Simulation summary

Calculations on brookite TiO2 (Pbca) (-1.5% biaxial strain in the (001) plane) with CHGNet 0.3.0 (machine-learned potential) yield a cell volume per atom of 10.9 Å^3/atom. In the lab, unstrained TiO2 (Pbca) shows a volume of 10.72 Å³/atom (diffraction). With DFT (r2SCAN), we obtain for NiRhAl$_{4}$ (Cmmm) a cell volume per atom of 13.5 Å^3/atom. With rev-vdW-DF2, we obtain for NbNO$_{2}$F$_{6}$ (C2/m) (at 1 GPa) a cell volume per atom of 13.0 Å^3/atom. Calculations on CTe$_{2}$ (Pbcn) (at 0.5 GPa) with rVV10 yield a cell volume per atom of 32.2 Å^3/atom. With DFT (r2SCAN), we obtain for Cu$_{2}$ZnGeTe$_{3}$Se (Cm) (Cm order with 50% unlike pairs) a cell volume per atom of 25.8 Å^3/atom. Calculations on AgF2 (Cmce) (+1% biaxial strain in the (010) plane) with DFT (LDA) yield a cell volume per atom of 13.0 Å^3/atom. In the lab, unstrained AgF2 (Pbca) shows a volume of 13.80 Å³/atom (diffraction). With SevenNet-l3i5 (machine-learned potential), we obtain for Ru$_{2}$Ir$_{9}$Co (P4/mmm) a cell volume per atom of 14.2 Å^3/atom. Calculations on BeCd3Te4 (P-4m2) with DFT-PBEsol yield a cell volume per atom of 30.9 Å^3/atom. Calculations on SrCaPt4Sb4 (P4mm) (+4.5% biaxial strain in the (001) plane) with DFT-PBEsol yield a cell volume per atom of 23.3 Å^3/atom. Calculations on Hf$_{2}$TiN (Cmmm) with DFT-PBEsol yield a cell volume per atom of 16.1 Å^3/atom. Calculations on Mg$_{4}$CdS$_{4}$Te (I4/m) with DFT-PBEsol yield a cell volume per atom of 19.6 Å^3/atom. With DFT-PBEsol, we obtain for zinc blende BeSe (F$\bar{4}$3m) (-2% biaxial strain in the (111) plane) a cell volume per atom of 16.4 Å^3/atom. Calculations on IrFeZn6 (Pmm2) with DFT-PBEsol (remark: not the ground state) yield a cell volume per atom of 13.1 Å^3/atom. With MS0, we obtain for AmCl$_{3}$ (P6$_{3}$/m) a cell volume per atom of 25.1 Å^3/atom. In experiments on it, the volume is 24.86 Å³/atom (diffraction). Calculations on SnSSe (Pm) with r2SCAN+D3(BJ) yield a cell volume per atom of 24.7 Å^3/atom. Calculations on Ir$_{8}$Te$_{5}$S$_{7}$ (P1) with DFT-PBEsol yield a cell volume per atom of 18.4 Å^3/atom.